crystal	symmetry	case	measured	functional	calculated bandgap energy [eV]
cubic Pd₅Ta	F4̄3m	-	-	r2SCAN meta-GGA	0.0
trigonal AlCuO₂	P3m1	-	-	HSEsol	0.0
cubic CsI₃Sn	-	-	-	HSE06 hybrid DFT	0.3
zinc-blende GaN	-	-	band gap = 3.27 eV (zinc-blende, approximate value)	DFT-LDA	2.1
1T-HfSe₂	P3̄m1	-	band gap = 1.13 eV (n-type)	rSCAN	0.6
rhombohedral STeW	R3m	+1% biaxial (0001) strain at constant perpendicular cell length	-	HSE06@PBE	0.9
orthorhombic MgO₃Zn₂	Imm2	ε = +2.4% along [001], all other strain components zero	MgO3Zn2 (alloy, P63mc): band gap = 3.99 eV (film, optical transmission)	revTPSS	1.3
orthorhombic Ge₄Ir₅Ni₃	Pmm2	-	-	AM05	0.0